Crystal  Space group  System  Method  Result  lab value
AlCu₃S₄  I-42m  -  r²SCAN, from the optical spectrum  intraband plasma energy ħω_p 3.25 eV  -
BiBa₃O  Pm-3m  -  Ziman's formula (on r²SCAN's electron-phonon coupling, with PBEsol's spin-orbit correction)  d ln ρe-ph/dT at T = 300 K (r2SCAN, SOC-corrected where applicable) 0.346 % per K  -
Be₂AcSmO₅  C2  (110) facet  r2SCAN  γ_surf 1.3 J/m2  -
CuAsS  Imm2  -  r²SCAN+rVV10  E_f -0.2 eV/atom  CuAsS (Pnma): formation enthalpy = -64.11 kJ/mol (298 K, EMF with Cu+ solid electrolyte)
HfMoN  P4/nmm  -  r2SCAN  calculated density 12.15 g/cm^3; E_compound − E_competing phases 35 meV atom⁻¹; cohesive energy (E_coh) 6.87 eV/atom; DOS at the Fermi level 0.35 per eV per atom  -
TiW  C2/m  -  r2SCAN  V/N 16 Å³/atom  -
Al₃FeCu₁₂S₁₆  I-43m  -  r2SCAN  V/N 18 Å³/atom  -
TlZn₁₀Hg  I4₁/amd  -  PBEsol  calculated density 8.93 g/cm^3; E_compound − E_competing phases 36 meV atom⁻¹; DOS at the Fermi level 0.24 per eV per atom  -